First-principles data

When cubic VZr (Pm-3m) (+1.2% uniaxial deformation along [001]) is calculated with DFT (PBEsol), the volume is 18 Å³ per atom.
We ran rigid-ion Morse (force field) on MgZn4O5 (Cm) (+2% biaxial strain in the (100) plane) and found that its volume is 12 Å³ per atom.
When MnCoBi (Pnma) is calculated with r²SCAN+rVV10, the density of states within about 0.4 eV of the Fermi level is 0.537 states/eV per atom, the spin polarisation near the Fermi level is -10.44 % and the largest spin moment on one atom is 3.749 μB.
We ran PW91 on a nanosheet of PtSSe (in-plane εxx = εyy = +2%) (remark: doubtful) and found that its ionization potential is 6.4 eV.
We ran GW (G0W0 from PBE) on tetragonal HfO4Sn (P-4m2) (fixed HfTiO4 cell) and found that its calculated smallest direct gap is 3.711 eV.
We ran DFT (PBE) on a nanosheet of GeI2 (germanium diiodide) and found that its calculated band gap is 2.1 eV.
We ran PW91 on cubic In3Li (Pm-3m) and found that its bulk modulus is 31 GPa.
When cubic tantalum nitride is calculated with SCAN (remark: doubtful), the density of states within about 0.2 eV of the Fermi level is 0.355 states/eV per atom.
We ran rigid-ion Morse (force field) on orthorhombic Ba3O9SnTi2 (Cmmm) (under uniaxial strain of +2.4% in the [100] direction, other dimensions fixed) and found that its energy relative to the unstrained cell is 6.755 meV/atom and its uniaxial stress, positive in tension is 6.636 GPa.
When BaSrSbCl (P4/mmm) is calculated with DFT (PBEsol), the volume is 35 Å³ per atom.
We ran r2SCAN meta-GGA on tetragonal ordered Sn0.3Si0.7 (I-4m2) and found that its volume is 24 Å³ per atom.
When Ba2ZrTiO6 (Pmm2) (at 4 GPa) is calculated with DFT (PBEsol), the volume is 14 Å³ per atom.
When BN (P-6m2) is calculated with rev-vdW-DF2 (remark: without LO-TO splitting), the top optical phonon is 1345 cm⁻¹. Experimentally, BN (hexagonal, AA' stacking, P63/mmc) has a highest zone-centre phonon of 1367 cm⁻¹ (infrared spectroscopy).
We ran DFT (PBEsol) on SbB3O6 (C2) and found that its lowest optical phonon at the zone centre (negative if imaginary) is 133.9 cm⁻¹, its mean electronic relative permittivity is 3.461 and its long-wavelength refractive index (mean over directions) is 1.861.
When trigonal Ga2In2Se3Te (P3m1) is calculated with PBE+D3(BJ), the lattice constant a is 3.975 Å, the lattice constant c is 16.37 Å, the density is 5.437 g/cm³ and the mean distance to the nearest neighbour is 2.608 Å.
When tetragonal NbO4Ti (P4/mmm) is calculated with MACE-MPA-0 (machine-learned potential), the lowest optical phonon at the zone centre (negative if imaginary) is -235.1 cm⁻¹.